At the MACE-MPA-0 (machine-learned potential) level, hexagonal Ga2 V1 Zr6 in P-62m shows a volume per atom of 20 Å^3/atom.
According to MACE-MPA-0 (machine-learned potential), orthorhombic Al1 In3 P2 Sb2 in Cmm2 has a volume per atom of 29 Å^3/atom.
According to MACE-MPA-0 (machine-learned potential), Ta4Ru in C2/m has a volume per atom of 17 Å^3/atom.
At the r²SCAN+rVV10 level, hexagonal Hf6 Hg1 Pb2 in P-62m shows a volume per atom of 22 Å^3/atom.
According to DFT-PBEsol, LiVSi2O6 clinopyroxene in C2/c has a volume per atom of 10 Å^3/atom. Experimentally, it has a volume of 10.33 Å³/atom (293 K, diffraction).
At the PET-MAD-S 1.6 (machine-learned potential) level, tetragonal Ag1 As1 Li2 Se4 in I-42m shows a volume per atom of 24 Å^3/atom.
According to rVV10, γ-palladium(II) chloride in P2_1/c has a volume per atom of 23 Å^3/atom. As measured, PdCl2 (Pnnm) has a volume of 23.33 Å³/atom (diffraction).
At the DFT-r2SCAN level, CaMgGa2Al in I-4m2 shows a volume per atom of 21 Å^3/atom.
According to DFT-r2SCAN, monoclinic Fe2 S4 V1 in Cm (remark: doubtful: a missing or small moment may come from starting with too little spin, or none) has a volume per atom of 14 Å^3/atom.
According to DFT-HSE06, monoclinic Ir4 Sb4 Sc1 Ta2 Y1 in Pm has a volume per atom of 21 Å^3/atom.
According to r²SCAN+rVV10, monoclinic Nb2 Pt1 Te6 in C2/m has a volume per atom of 27 Å^3/atom.
At the DFT-HSE06 level, rhombohedral Bi1 Cu1 Rb5 Sb1 in R3m shows a volume per atom of 42 Å^3/atom.
According to DFT-r2SCAN, tetragonal La1 Ni4 Zn2 in I4/mmm has a volume per atom of 14 Å^3/atom.
According to DFT-PBEsol, tetragonal La1 Ni2 P1 Sn1 in P4/nmm has a volume per atom of 18 Å^3/atom.
According to r²SCAN+D3(BJ), monoclinic Hf2 S6 Se2 Sn1 Ti1 in Cm has a volume per atom of 23 Å^3/atom.
At the PET-MAD-S 1.6 (machine-learned potential) level, Ba2Pt4AsP in F222 shows a volume per atom of 27 Å^3/atom.
According to SevenNet-0 (machine-learned potential), hexagonal As1 Li6 Sb1 in P-6m2 has a volume per atom of 18 Å^3/atom.
According to DFT-r2SCAN, GdNbO4 in C2/c has a volume per atom of 13 Å^3/atom.
At the DFT-PBEsol level, ReW2Ni12 in I4/m shows a volume per atom of 11 Å^3/atom.
At the DFT-r2SCAN level, tetragonal B2 Nb2 Ti1 in P4/mbm shows a volume per atom of 12 Å^3/atom.
According to DFT-r2SCAN, Hf3PdNiCuAl3 in P-6 has a volume per atom of 16 Å^3/atom.
According to DFT-PBEsol, orthorhombic Al4 In2 P1 Sb5 in Aem2 has a volume per atom of 29 Å^3/atom.
At the DFT-HSE06 level, tetragonal F1 Li2 Na1 Te1 in P4/mmm shows a volume per atom of 17 Å^3/atom.
At the DFT-PBEsol level, orthorhombic Pd1 Pt1 S4 in Fdd2 shows a volume per atom of 17 Å^3/atom.